Calculated properties

Crystal & Symmetry & Case & experimental value & Theory & Remark & Result \\
\hline
orthorhombic La₂PdSi₃ & Fmmm, no. 69 & Y substituting for La (Y_La) (next to 4 Pd and 8 Si), site fraction 1/8 & - & rev-vdW-DF2 & - & substitution energy E_sub 0.09 eV \\
tetragonal TaSn₂ & I4/mcm, no. 140 & - & - & rVV10 & - & D(E) averaged from about 0.2 eV below to about 0.2 eV above E_F 0.592 states/eV per atom \\
cubic ordered Mg₀.₅Zn₀.₅Pt₃ & Fm3̄m, no. 225 & - & - & DFT-LDA & - & ΔH_f -0.46 eV atom⁻¹ \\
TiNiCuAl & F-43m & - & - & PET-OMat-S (machine-learned potential) & - & G_H 58.52 GPa; Young's modulus (Voigt–Reuss–Hill average) 155.0 GPa; elastic stiffness constant C11 186.0 GPa; elastic stiffness constant C12 127.8 GPa; elastic stiffness constant C44 93.12 GPa; ν_H 0.325 \\
hexagonal platinum disulfide & P6₃mc, no. 186 & sheet, 4L & - & rev-vdW-DF2 & - & calculated E_g^dir 1.057 eV \\
tetragonal Ti₅Ru₄Rh & P4/mmm, no. 123 & (110) face, 8.6 Å thick & - & r²SCAN+SOC & doubtful: it includes the strain energy of another functional's geometry & surface formation energy 2.55 J/m2 \\
tetragonal Cs₂ThBr₅I & I4mm, no. 107 & neutral interstitial H (Hᵢ), 36-atom cell, μ_i = μ_i(pure element) & - & r²SCAN+D3(BJ)-ATM & doubtful: it includes the strain energy of another functional's geometry & energy of formation 2.24 eV \\
tetragonal Hf₃Mn₂Pd & P4/mmm, no. 123 & - & - & DFT (PBEsol) & without LO-TO splitting & top zone-centre optical mode 246 cm^-1 \\
monazite-type lanthanum vanadate & - & Ti substituting for vanadium (Ti_V), site fraction 1/4 & undoped LaVO4 (monoclinic monazite, P21/c): band gap = 3.4 eV (powder, 300 K, diffuse reflectance) & r2SCAN meta-GGA & - & calculated widest gap in the density of states around E_F 2.886 eV; calculated energy gap between occupied and unoccupied states 0.910 eV \\
tetragonal In₂AlTe₄ & I4̄2m, no. 121 & Zn substituting for In (Zn_In), site fraction 1/8 & - & AM05 & doubtful: it includes the strain energy of another functional's geometry & substitution energy E_sub -0.63 eV \\
cubic barium stannate & Pm3̄m, no. 221 & W substituting for Sn (W_Sn), site fraction 1/8 & - & r2SCAN meta-GGA & doubtful & substitution energy E_sub -0.01 eV \\
orthorhombic Sr₂WO₄ & Fmmm, no. 69 & - & - & MACE-MPA-0 (machine-learned potential) & - & volume 14.8 Å^3/atom \\
double perovskite Ca₂AlTaO₆ & - & (010) face, 5.4 Å thick & - & rev-vdW-DF2 & - & valence band maximum below the vacuum level 5.24 eV \\
tetragonal HfNi₂B₂ & I4/mmm, no. 139 & neutral B on the Ni site (B_Ni), supercell of 25 atoms & - & HSEsol & - & D(E) averaged from about 0.4 eV below to about 0.4 eV above E_F 0.355 states/eV per atom \\
monoclinic Ba₂ZnNAs & P2₁/m, no. 11 & neutral N interstitial (Nᵢ), supercell of 30 atoms & - & DD-r²SCANH & - & calculated widest gap in the density of states around E_F 1.271 eV; calculated energy gap between occupied and unoccupied states 1.271 eV; total magnetization of the cell 1 Bohr magnetons; highest spin magnetic moment among all atomic sites 0.229 Bohr magnetons \\
tetragonal Ag₂Bi₂O₂SSe & P4mm, no. 99 & Pb substituting for Bi (Pb_Bi) (site 2 of 2), site fraction 1/8 & - & HSE06+D3(BJ) & - & calculated widest gap in the density of states around E_F 1.192 eV; calculated energy gap between occupied and unoccupied states 0.000 eV \\